1. GaAlCuAgSe4 in Pm: PBEsol volume 22.8 Å³ per atom
2. Pu2RuOsB8 in Amm2: PBEsol (remark: not the ground state) volume 10.0 Å³ per atom
3. PbTa8 in I4/mmm: r2SCAN+rVV10 volume 18.5 Å³ per atom
4. CdHg4S4Se in Imm2: PBEsol volume 26.0 Å³ per atom
5. Rh3Cr in Pm-3m: SevenNet-l3i5 (machine-learned potential) volume 13.8 Å³ per atom
6. InAl3P2As2 in Cm: HSE06 volume 22.9 Å³ per atom
7. Cd3Zn3Hg4S6Te4 in Cm: SevenNet-0 (machine-learned potential) volume 28.3 Å³ per atom
8. Er2Si2O7 in C2/m: PBEsol volume 12.8 Å³ per atom; vs expt.: Er2Si2O7 (P21/c): volume 12.69 Å³/atom (diffraction)
9. PdAu8 in I4/mmm: PET-MAD-S 1.6 (machine-learned potential) volume 17.5 Å³ per atom
10. orthorhombic silicon diarsenide: PET-OMat-S+D3(BJ) (machine-learned potential) volume 21.9 Å³ per atom; vs expt.: SiAs2 (Pa-3): volume 18.21 Å³/atom (diffraction)
11. AuRbO in I4/mmm: MACE-MPA-0 (machine-learned potential) volume 25.3 Å³ per atom
12. HgCd2O3 in Imm2: r2SCAN volume 16.8 Å³ per atom